{"compound": "CsCl-type TlBr", "space_group": "Pm-3m", "method": "HSEsol", "average volume per atom [Å^3/atom]": 30.4, "measured": "volume = 31.52 Å³/atom (diffraction)"}
{"compound": "chalcopyrite AgFeSe2", "method": "vdW-DF-cx", "Fe spin moment [Bohr magnetons]": 3.00}
{"compound": "NiNb2O6", "space_group": "Pbcn", "method": "r2SCAN+rVV10", "magnetic moment [μ_B/atom]": 0.22}
{"compound": "Zr5Ge3", "space_group": "#193", "method": "rev-vdW-DF2", "magnetic moment [μ_B/atom]": 0.00}
{"compound": "C15 LuRh2", "method": "optB88-vdW", "formation energy from the elements [eV/atom]": -0.76}
{"compound": "W18O49", "space_group": "#10", "method": "revPBE+D3", "magnetic moment [μ_B/atom]": 0.00}
{"compound": "RbCu2VS4", "space_group": "#40", "system": "at the r²SCAN equilibrium geometry", "method": "HSE06 with spin-orbit coupling", "computed bandgap energy [eV]": 2.14, "measured": "band gap = 1.45 eV (optical measurement)"}
{"compound": "In(OH)3", "space_group": "R-3", "method": "optB88-vdW", "lattice parameter a [angstrom]": 11.380, "unit cell dimension c [angstrom]": 6.892}
{"compound": "KSi2P3", "space_group": "#15", "method": "r2SCAN", "computed minimum direct energy gap [eV]": 1.32}
{"compound": "monoclinic PbCrO4", "method": "r2SCAN", "computed bandgap energy [eV]": 2.06, "measured": "optical gap = 2.3 eV (at room temperature, by optical absorption, on a natural crystal)"}
{"compound": "fluorite CdF2", "space_group": "#225", "method": "PBEsol", "formation energy from the elements [eV/atom]": -2.17, "measured": "formation enthalpy = -700.9 kJ/mol"}
{"compound": "GdIn3", "space_group": "#221", "method": "PBE0", "average volume per atom [Å^3/atom]": 25.0}
{"compound": "Heusler Ru2HfSn", "method": "PET-MAD (a learned potential that was trained on r2SCAN), at its own relaxed structure and not DFT's", "formation energy from the elements [eV/atom]": -0.69}
{"compound": "pyrite-type RuS2", "space_group": "#205", "method": "AM05", "lattice parameter a [angstrom]": 5.572, "measured": "a = 5.59 Å (pyrite)"}
{"compound": "Pb2MnO4", "space_group": "#114", "method": "SCAN", "average volume per atom [Å^3/atom]": 15.1, "measured": "volume = 14.98 Å³/atom (diffraction)"}
{"compound": "LaAuSb2", "space_group": "#129", "method": "r2SCAN", "formation energy from the elements [eV/atom]": -0.86}
{"compound": "Sr2Bi2O5", "space_group": "#62", "system": "at the r²SCAN equilibrium geometry", "method": "PBEsol with ACBN0's U's", "computed bandgap energy [eV]": 3.01}
{"compound": "cubic TlI", "method": "optB88-vdW", "formation energy from the elements [eV/atom]": -0.66, "measured": "TlI (Cmcm): formation enthalpy = -124.3 kJ/mol, or -0.6441 eV/atom (298 K)"}
{"compound": "CoCO3", "space_group": "#167", "method": "HSEsol", "remark": "in its own antiferromagnetic order", "magnetic moment [μ_B/atom]": 0.00}
{"compound": "monoclinic WO3", "space_group": "#14", "method": "HSE06, corrected for spin-orbit coupling", "computed bandgap energy [eV]": 2.60, "measured": "band gap = 2.8 eV (approximate)"}
{"compound": "Lu5Si3", "space_group": "#193", "method": "HSEsol", "average volume per atom [Å^3/atom]": 22.0, "measured": "volume = 22.35 Å³/atom (diffraction)"}
{"compound": "beta-LiGaO2", "method": "BEEF-vdW", "computed minimum direct energy gap [eV]": 3.30, "measured": "band gap = 5.6 eV (orthorhombic)"}
{"compound": "La2Ti2O7", "space_group": "P21", "method": "revPBE", "formation energy from the elements [eV/atom]": -3.17}
{"compound": "Ba2GdInTe5", "space_group": "#36", "method": "revPBE+D3", "lattice parameter a [angstrom]": 4.526, "b [angstrom]": 19.910, "unit cell dimension c [angstrom]": 13.969, "measured": "a = 4.501, b = 20.064, c = 14.078 Å (153 K, diffraction, on the paper's own axes)"}